SCAN gives RbTlP [No. 12] (remark: doubtful: the gap is so narrow that the bands may be crossed or inverted) a computed E_gap of 0.06 eV.
DFT (PBEsol) predicts that Mg2Cd2S2TeSe [No. 6] has a computed E_gap of 1.12 eV.
DFT (PBEsol) gives TaC [No. 189] (under biaxial strain of -3% in the (10-10) plane, other dimensions fixed) a computed E_gap of 0.00 eV.
HSE06 hybrid DFT gives MgAgAlTe3 [No. 8] a computed E_gap of 1.58 eV.
v2-sregTM gives Ba2Mg6GaSi2 [No. 8] a computed E_gap of 0.00 eV.
r2SCAN0 gives UPdCu4 [No. 216] (remark: doubtful) a computed E_gap of 1.23 eV.
BLYP predicts that AlGa3Si4O14 [No. 1] has a computed E_gap of 4.22 eV.
SCAN predicts that 4H-Ag (uniaxial strain ∥ [11-20]: +2%) has a computed E_gap of 0.00 eV. When unstrained Ag (Fm-3m) is measured, the band gap is 0 eV (a metal, no gap).
RS-DDH predicts that C9H9ClO3 [No. 4] (1 GPa) has a computed E_gap of 5.79 eV.
PBE0-1/3 predicts that TeSe2 [R-3m] has a computed E_gap of 1.11 eV.
vdW-DF-cx predicts that MgCdHg4P4 [No. 12] has a computed E_gap of 0.00 eV.
DFT (PBEsol) gives SnGe2C3Si2 [P1] (-2.4% biaxial strain in the (001) plane) a computed E_gap of 0.00 eV.
DFT-LDA gives C18H10Cl2N2O4 [P21/c] (at 4 GPa) (remark: doubtful: a label or description may not fit the structure that was computed) a computed E_gap of 0.00 eV.
SG4 gives C4H6As10 [P21/c] a computed E_gap of 0.27 eV.
DFT (PBEsol) predicts that Ag2Cu5 [No. 139] (relaxed from Immm) has a computed E_gap of 0.00 eV.
BLYP gives MgCdZn5O7 [No. 160] (5 GPa) a computed E_gap of 0.70 eV.